Calculated properties

Formula, Symmetry, System, Theory, Remark, Result, expt.
Ga2In2As2PSb, P2, -, LDA, without LO-TO splitting, ω_max(Γ) 315 cm⁻¹, -
Y-Ir-Zn-Al compound Y₃IrZn₂Al₃, P6̄2m, -, PBEsol, -, compression modulus 84 GPa, -
Pd-Zn compound PdZn₂, P3̄m1, -, vdW-DF3-opt2, -, density of states within about 0.2 eV of the Fermi energy 0.340 states/eV per atom; average vF 8.743 10⁵ m/s, -
Ag₃RbSeTe, P3m1, -, r2SCAN, -, mh* (harmonic average over directions) 0.554 m_0; Γ-point frequency of the computational cell's topmost phonon branch 246.6 cm⁻¹, -
ZrIr2Zn, P4/mmm, "+1.5% biaxial strain in the (110) plane, other dimensions held", LDA, -, calculated energy band gap 0.00 eV, -
AuSbAs, P3m1, -, mBEEF, -, calculated energy band gap 0.00 eV, -
BaLiNaO₄Sn, I4̄, -, HSE06, doubtful: it includes the strain energy of another functional's geometry, "E_mix (ref. Li₂BaSnO₄ and Na₂BaSnO₄, both I4̄2m) -12.30 meV per atom", -
Ba-Au-Ga compound BaAuGa₃, I4mm, -, HSE06, -, compression modulus 59 GPa, -
Hf-In compound Hf₃In, Pm3̄n, at 6 gigapascals, HSE06, -, density of states within about 0.2 eV of the Fermi energy 0.641 states/eV per atom, -
KNaO₄Sb₂, C2, -, MACE-MPA-0 (machine-learned potential), -, "G_VRH 9.10 GPa; Young's modulus (Voigt–Reuss–Hill average) 23.18 GPa; Γ-point frequency of the computational cell's topmost phonon branch 578.4 cm⁻¹; Hill-averaged Poisson ratio 0.274; speed of sound (longitudinal, polycrystalline) 2.692 km s⁻¹; vt (polycrystal) 1.503 km s⁻¹", -
magnesium zinc telluride (MgZn₃Te₄), P4̄m2, -, r2SCAN, -, calculated energy band gap 1.96 eV, "MgZn3Te4 (alloy, F-43m): band gap 2.4 eV (UV-vis-NIR transmittance)"
Li-Sc-Au-Al compound LiScAuAl, F4̄3m, -, PET-OMat-S (machine-learned potential), -, atomic volume 16.7 Å³ per atom, -
Pt2Mo-type Ni₂V, Immm, -1.6% equibiaxial strain in (010), r2SCAN, without LO-TO splitting, ω_max(Γ) 285 cm⁻¹, -
Cd₅Mg₂STe₆, R3m, "ε_biax = +2.4% in the (0001) plane, all other strains zero", GW (G0W0@r2SCAN), -, calculated energy band gap 1.34 eV, -
Cu2HgSiSTeSe2, Cm, -, LDA, -, atomic volume 22.0 Å³ per atom, -
Ba-Sr-Zn compound Ba₂SrZn, P4mm, -, HSE06, -, calculated energy band gap 0.00 eV, -